Simulation summary

Within HSE06, SnZrYC in P-3m1, trigonal is found to have a density of states within about 0.2 eV of the Fermi level of 0.330 states/eV per atom, a shear modulus (Hill average) of 68.56 GPa, a Young's modulus (Hill average) of 169.7 GPa, an elastic constant C11 of 200.2 GPa, an elastic constant C12 of 66.34 GPa and an elastic constant C13 of 57.45 GPa.
Within MS-B86bl, AgTeF6 in Fm-3m (+0.8% biaxial strain in the (111) plane) is found to have a density of states within about 0.2 eV of the Fermi level of 0.186 states/eV per atom, an energy relative to the unstrained cell of 0.024 meV/atom and a mean in-plane stress, positive in tension of 0.172 GPa.
BiSCl in P3m1 (on the lattice of BiSBr) was studied in GLLB-SC, where its computed smallest direct gap equals 3.332 eV. When unstrained BiSCl (SbSI type, Pnma) is measured, the band gap is 1.89 eV.
ordered Cd0.4Zn0.6Te in I-4m2, tetragonal (in the Mg2Zn3Te5 lattice) was studied in r²SCAN, where its mean distance to the nearest neighbour equals 2.680 Å and its mean distance from the Cd site to its 4 nearest neighbours equals 2.802 Å.
Within LDA, Al2Ni2Co4NbTi3 in Cm, monoclinic (remark: doubtful: it includes the strain energy of another functional's geometry) is found to have an energy of formation of -0.45 eV per atom.
BiCa4Te2Br in I4/mmm, tetragonal (external pressure of 0.5 GPa) was studied in LDA, where its volume equals 29.4 Å³ per atom.
Within GGA-PBEsol, Lu2Ge2O7 in C2/m, monoclinic is found to have a mean electron mass of 0.40 electron masses.
Within r2SCAN+SOC, RuTi2Si2 in Immm, orthorhombic ((001) biaxial strain, ε = +1.6%) is found to have a density of states within about 0.2 eV of the Fermi level of 0.674 states/eV per atom, an energy relative to the unstrained cell of 10.36 meV/atom and a mean in-plane stress, positive in tension of 6.830 GPa.
Within GGA-PBEsol, YAsTe in P4/nmm, tetragonal (external pressure of 1.5 GPa) is found to have a change in volume of -1.956 %.
Within r²SCAN, ZnHgBe2Te4 in P3m1, trigonal is found to have an energy of formation of -0.35 eV per atom.
GaAg3Ca in I4mm, tetragonal was studied in r2SCAN-L, where its computed band gap equals 0.00 eV.
Within GGA-PBEsol, Na4Cs4Po3Te in I4mm, tetragonal is found to have a hole mass (harmonic mean over directions) of 0.758 m_e, a shear modulus (Hill average) of 7.13 GPa, a Young's modulus (Hill average) of 18.47 GPa, a highest zone-centre vibration of the computed cell of 171.3 cm⁻¹, an energy of mixing from CsNaPo and CsNaTe in the P4/nmm structure of 1.091 meV/atom and a Poisson's ratio (Hill average) of 0.295.
Pd2Ta in Immm, orthorhombic was studied in r²SCAN, where its volume equals 15.5 Å³ per atom. When it is measured, the volume is 15.36 Å³/atom (diffraction).
Within HSE06, AlGa3As3Sb in R3m, rhombohedral (+1.2% shear, axes [0001] and [1-100]) is found to have a computed band gap of 0.67 eV.
Sn2S3Te in P3m1 was studied in BEEF-vdW (remark: doubtful: it relaxed to a cell whose proportions differ from the given one's by over 8%), where its computed band gap equals 0.00 eV.
In2TeSe in P-6m2 was studied in PET-OMAD-S+D3(BJ) (machine-learned potential) (remark: without LO-TO splitting), where its top optical phonon equals 218 cm⁻¹.
Within r2SCAN+rVV10, Zn5MgS2Te4 in Cm, monoclinic is found to have a mean electron mass of 0.15 electron masses.
Within HSE06+D3(BJ), 4Hb-TaS2 ((0001) biaxial strain, ε = +1%) (remark: without LO-TO splitting) is found to have a top optical phonon of 414 cm⁻¹. When unstrained TaS2 (2H, P63/mmc) is measured, the highest zone-centre phonon is 400 cm⁻¹ (Raman spectroscopy).
Mg4RhPd2Au in R-3m (+1% uniaxial strain along [0001]) was studied in GGA-PBEsol, where its volume equals 15.7 Å³ per atom.
NbVO5 in Ama2 was studied in PBEsol+DMFT, where its largest lasting moment of a d shell in the paramagnet equals 0.033 μB and its largest instantaneous moment of a d shell equals 1.381 μB.
1T-HfS2 in P-3m1, trigonal was studied in r2SCAN+D3(BJ) (remark: doubtful), where its lattice thermal conductivity along the c axis at 300 K equals 2.726 W/(m K).
Within GGA-PBEsol, BiNaSSe in R3m, rhombohedral is found to have a volume of 24.9 Å³ per atom.
EuCa2Zn2 in Cmmm was studied in HSE06, where its net moment equals 1.53 μB per atom.
CsMg2Cd2As3 in Pmmm was studied in PET-OMAD-S+D3(BJ) (machine-learned potential), where its energy of formation equals -0.45 eV per atom.
Within PET-OMat-S (machine-learned potential), RuZrTe in F-43m, cubic (uniaxially strained by +0.8% along [111]) is found to have a lowest optical phonon at the zone centre (negative if imaginary) of 171.2 cm⁻¹.
Within MS2, Ni2Si3 in P63/mmc, hexagonal is found to have a density of states within about 0.2 eV of the Fermi level of 0.271 states/eV per atom.
PbLi2GeTe2SSe in Cm, monoclinic was studied in r²SCAN, where its energy of formation equals -0.73 eV per atom.
Within LDA, CuSiP2 in P-4m2, tetragonal is found to have a lowest optical phonon at the zone centre (negative if imaginary) of 128.1 cm⁻¹.
AgTiZr2 in P4/mmm, tetragonal was studied in HSE06, where its energy of formation equals -0.04 eV per atom.
W3Nb in P4/mmm, tetragonal was studied in GGA-PBEsol, where its density equals 16.65 g/cm³, its mean distance to the nearest neighbour equals 2.753 Å, its lattice constant a equals 4.495 Å, its lattice constant c equals 3.179 Å and its mean distance from the W site to its 8 nearest neighbours equals 2.753 Å.
Within HSE06+D3, MgTe in R-3m, rhombohedral (uniaxially strained by -2% along [11-20]) is found to have a computed band gap of 2.83 eV. In experiments on unstrained MgTe (phase not stated), the band gap is 3.49 eV.
Al3InSb2As2 in P3m1, trigonal was studied in GGA-PBEsol, where its energy of formation equals -0.18 eV per atom.